Computed values

MgAl2GeO6 (R3) | hybrid DFT (HSE06) | calculated band gap E_g 6.43 eV
InCrO2 (R-3m) | DFT (r2SCAN) | N(E) within ~0.2 eV of E_F 0.017 states/eV per atom | largest local magnetic moment (spin contribution) 2.602 Bohr magnetons
WZn7 (Fm-3m) | PET-OMat-S (machine-learned potential) (remark: without LO-TO splitting) | highest phonon wavenumber at q = 0 (without LO–TO splitting) 212 cm⁻¹
KRb3Pd2H4 (Amm2) | MACE-MPA-0 (machine-learned potential) | bulk modulus K 17 GPa
Al4C2SSe (I-4) | hybrid DFT (HSE06) | electron effective mass m* 0.31 m0
SrCaRh2Sn2 (Imma) | DFT (r2SCAN) | density 6.423 g/cm^3 | average nearest-neighbor distance ⟨d_NN⟩ 2.845 angstrom | a-axis lattice constant 6.362 angstrom | b 6.363 angstrom | unit-cell parameter c 14.58 angstrom | Sr–neighbour distance averaged over the 8 closest atoms 3.283 angstrom
SrCo2Ge2 (I4/mmm), on the lattice of SrRu2Ge2 | DFT (r2SCAN) | direction-averaged resistivity scaling figure of merit (ρ_0λ) 15.09 10⁻¹⁶ Ω m² | ρ_0λ within the basal plane 13.13 10⁻¹⁶ Ω m² | ρ_0λ along c 21.47 10⁻¹⁶ Ω m²
BaHBrCl (Pm) | DFT (r2SCAN) | static dielectric constant 8.2
Al2TeSe4 (I4/m) | DFT (r2SCAN) | electron effective mass m* 0.72 m0
BaC2 (C2/m) | optB88-vdW | frequency of the lowest Γ-point optical mode (negative values denote imaginary frequencies) 43.43 cm⁻¹
Ga3AlNAs3 (Pmm2), lattice parameters set to Ga3AlNP3 values | DFT-PBEsol | frequency of the lowest Γ-point optical mode (negative values denote imaginary frequencies) 44.42 cm⁻¹
L12 TiPd3, -1.5% biaxial strain parallel to (111) | r²SCAN+rVV10 (remark: doubtful: the average over energy may be far from the value at the Fermi level itself, and can even change the other way) | N(E) within ~0.2 eV of E_F 0.459 states/eV per atom
In3Ga3As4P2 (P3m1) | DFT-PBEsol | volume per atom 24.5 Å³ per atom
YKSTe (R3m) | optB88-vdW | calculated E_g^dir 1.980 eV
KCd2InSe4 (I-42m), (001)-plane biaxial strain: +3%, cell clamped out of plane | DFT (r2SCAN) | ΔE vs. the undeformed cell 16.80 meV per atom | ⟨σ_∥⟩ (tension positive) 2.716 GPa
Ga2SiS (I-42d) | DFT-PBEsol | heat of formation -0.27 eV per atom
Co3PtSi8 (Pm-3m) | DFT (r2SCAN) | N(E) within ~0.4 eV of E_F 0.289 states/eV per atom | highest phonon frequency at q = 0 for the cell used in the calculation 459.5 cm⁻¹
Ba2NF (R-3m), at 8 GPa | DFT-PBEsol (remark: doubtful) | average electronic part of the relative permittivity 5.884 | zero-frequency electronic refractive index (directional average) 2.426
HfZrPtSe6 (P3m1), -0.5% biaxial strain in the (0001) plane | rev-vdW-DF2 | volume per atom 24.2 Å³ per atom
MoAu5 (Cmmm) | HSEsol (remark: not the ground state) | calculated band gap E_g 0.00 eV
In2GaN3 (P3m1) | DFT (LDA) | volume per atom 13.8 Å³ per atom
wurtzite cadmium sulfide (P63mc), -2% [0001] uniaxial strain | LC-ωPBE | calculated band gap E_g 7.09 eV [measured: unstrained CdS (P63mc): band gap = 2.42 eV]
TaTiMo2P4 (Amm2) | r²SCAN+SOC | volume per atom 14.9 Å³ per atom
Al5N2P2Sb (R3m) | AM05 (remark: doubtful) | N(E) within ~0.2 eV of E_F 0.209 states/eV per atom
Mg2SbN (R-3m), lattice parameters set to Mg2BiN values | PET-OMat-S (machine-learned potential) | frequency of the lowest Γ-point optical mode (negative values denote imaginary frequencies) 27.73 cm⁻¹
paramontroseite vanadium dioxide (Pnma), +2.4% biaxial strain parallel to (010) | optB86b-vdW+SOC | N(E) within ~0.4 eV of E_F 0.529 states/eV per atom | largest local magnetic moment (spin contribution) 1.031 Bohr magnetons | largest single-atom μ_orb (magnitude) 0.026 Bohr magnetons
diiron silicide (P-3m1), +0.75% [0001]/[11-20] shear strain | DFT-PBEsol | average nearest-neighbor distance ⟨d_NN⟩ 2.356 angstrom | shortest Si–neighbor distance in the first coordination shell 2.340 angstrom | longest Si bond length in the first coordination shell 2.407 angstrom
AuCuGa2O4 (P-6m2) | DFT-PBEsol (remark: doubtful: the gap is so narrow that the bands may be inverted) | electron effective mass m* 0.43 m0
Ru2Ag (R32) | DFT (r2SCAN) | density 11.77 g/cm^3 | average nearest-neighbor distance ⟨d_NN⟩ 2.712 angstrom | a-axis lattice constant 4.776 angstrom | unit-cell parameter c 13.29 angstrom | mean distance d_avg of the 12 nearest atoms from the Ag site 2.749 angstrom
CdZn3Se2Te2 (Pm) | SOGGA | direction-averaged hole mass m_h (harmonic mean) 0.182 m0
strontium phosphide (P-3m1) | DFT-PBEsol | volume per atom 29.4 Å³ per atom
Ti3Fe6InGa2 (Immm) | DFT (r2SCAN) (remark: doubtful) | volume per atom 13.9 Å³ per atom